Simulation summary

At the TM level, hexagonal GeC (P-6m2, No. 187) shows a volume per atom of 12.0 Å3/atom.

At the DFT-PBEsol level, RuTiAl (I4mm) (remark: doubtful: it relaxed to a cell whose proportions differ from the given one's by over 8%) shows a volume per atom of 14.4 Å3/atom.

At the MS2 level, cubic YPd$_{2}$Ga (Fm-3m, No. 225) shows a volume per atom of 17.6 Å3/atom.

At the DFT-PBEsol level, tetragonal La$_{2}$Y$_{2}$Pt$_{2}$O (I4/mmm, No. 139) shows a volume per atom of 22.5 Å3/atom.

At the OFR2 level, rhombohedral CdSnAsSb (R3m, No. 160) ([0001] axis strained uniaxially by +3%) shows a volume per atom of 31.5 Å3/atom.

At the DFT (LDA) level, ilmenite CdSnO$_{3}$ shows a volume per atom of 12.7 Å3/atom.

According to SevenNet-0 (machine-learned potential), hexagonal HfAgZn (P-6m2, No. 187) has a volume per atom of 18.2 Å3/atom.

At the DFT-PBEsol level, monoclinic PbCd$_{3}$S$_{4}$ (Cm, No. 8) (+1% equibiaxial strain in (100)) shows a volume per atom of 25.5 Å3/atom.

According to MACE-MPA-0 (machine-learned potential), Sr4ZnAu (P4/mmm) has a volume per atom of 38.8 Å3/atom.

At the DFT-PBEsol level, monoclinic Rb$_{2}$CP$_{2}$ (C2/m, No. 12) shows a volume per atom of 31.6 Å3/atom.

According to DFT-PBEsol, MoPd5 (P-62m) has a volume per atom of 14.5 Å3/atom.

At the DFT (r2SCAN) level, cubic BaSrTiNbO$_{6}$ (F-43m, No. 216) shows a volume per atom of 12.9 Å3/atom.

At the DFT (LDA) level, monoclinic Ga$_{2}$S$_{3}$ (Cc, No. 9) (pressure: 4 GPa) shows a volume per atom of 19.0 Å3/atom. Experimentally, Ga2S3 (Cc) at ambient pressure has a volume of 21.34 Å³/atom (294 K, diffraction).

According to optB88-vdW, trigonal RhNiCu (P3m1, No. 156) has a volume per atom of 12.5 Å3/atom.

According to DFT (LDA), VSnS3Te (P3m1) has a volume per atom of 20.5 Å3/atom.

At the GFN1-xTB (tight binding) level, GeSi2 (P-3m1) shows a volume per atom of 22.8 Å3/atom.

According to DFT-PBEsol, rhombohedral Mg$_{2}$Cd$_{3}$S$_{3}$Se$_{2}$ (R3m, No. 160) (+1.5% equibiaxial strain in (0001)) has a volume per atom of 25.6 Å3/atom.

At the DFT-PBEsol level, triclinic Hg$_{2}$SiSe$_{2}$S$_{2}$ (P1, No. 1) shows a volume per atom of 24.0 Å3/atom.

According to SCAN+rVV10, rhombohedral CoPt$_{2}$NiSi$_{2}$ (R3m, No. 160) has a volume per atom of 13.2 Å3/atom.

According to DFT-PBEsol, hexagonal Au$_{5}$Ag (P-62m, No. 189) has a volume per atom of 17.0 Å3/atom.

According to DFT-PBEsol, half-Heusler CuMgBi (pressure: 3 GPa) has a volume per atom of 20.3 Å3/atom.

At the OFR2 level, monoclinic MgH$_{4}$O$_{2}$I$_{2}$ (C2/m, No. 12) shows a volume per atom of 18.6 Å3/atom.

At the r2SCAN+SOC level, hexagonal TiIrGe (P-6m2, No. 187) ([0001] axis strained uniaxially by +0.75%) shows a volume per atom of 15.0 Å3/atom.

At the AM05 level, monoclinic NaC$_{2}$Se$_{2}$ (C2/m, No. 12) shows a volume per atom of 26.3 Å3/atom.